Q: What does HSE give for chalcopyrite MgSiP2 (I-42d) (+1% uniaxial strain along [100])?
A: The volume is 21 Å³/atom.
When unstrained MgSiP2 (I-42d) is measured, the volume is 20.65 Å³/atom (diffraction).

Task: estimate the GGA-PBEsol result for monoclinic BaC2 (C2/m, No. 12).
Answer: directionally averaged hole effective mass (harmonic mean) 3.243 m0

Q: What does r²SCAN give for rhombohedral ZnAl4As4S (R3m, No. 160)?
A: The enthalpy of formation is -0.7 eV/atom.

Task: estimate the GGA-PBEsol result for monoclinic RuAg3Cu4 (P2/m, No. 10).
Answer: volume 14 Å³/atom

Q: What does r2SCAN+rVV10 give for orthorhombic C26H18N4Ni (Cmc21, No. 36) (remark: doubtful)?
A: The lattice parameter c is 6.836 angstrom.
When it is measured, a = 20.428, b = 12.905, c = 6.973 Å (150 K, diffraction, on the paper's own axes).

Q: What does r²SCAN give for trigonal CaMn2Sb2 (P-3m1, No. 164) (remark: not the ground state; doubtful: it relaxed to a cell whose proportions differ from the given one's by over 8%)?
A: The density of states within about 0.2 eV of the Fermi energy is 0.323 states/eV per atom, the DOS spin polarization near E_F is -62.06 % and the maximum local spin moment is 4.383 Bohr magnetons.
When CaMn2Sb2 (P-3m1) is measured, the ordered moment is 3.46 μB (for Mn, neutron diffraction).

Task: estimate the AM05 result for Mg4In3Ge (P4/mmm).
Answer: volume 22 Å³/atom

Task: estimate the HSE06+D3 result for monoclinic C7H4F2Se (P21/m, No. 11).
Answer: computed minimum direct energy gap 2.199 eV

Q: What does PET-OMat-S (machine-learned potential) give for tetragonal Sc2NbSb (P4/mmm, No. 123)?
A: The elastic modulus C44 is 51.86 GPa and the ν_VRH is 0.302.

Task: estimate the GGA-PBEsol result for orthorhombic ordered Hf0.25Zr0.5Ti0.25O2 (C222, No. 21) (remark: without LO-TO splitting).
Answer: highest-frequency Γ mode without LO–TO splitting 812 cm^-1

Task: estimate the r2SCAN+D3(BJ) result for trigonal ordered WReS2.5Te1.5 (P3m1, No. 156) (biaxially strained by +1% in the (0001) plane).
Answer: out-of-plane strain ε_⊥ for the (0001) orientation -0.541 %

Q: What does PBEsol+U give for orthorhombic LaFeO3 (Imma, No. 74)?
A: The computed band-gap energy is 0.6 eV.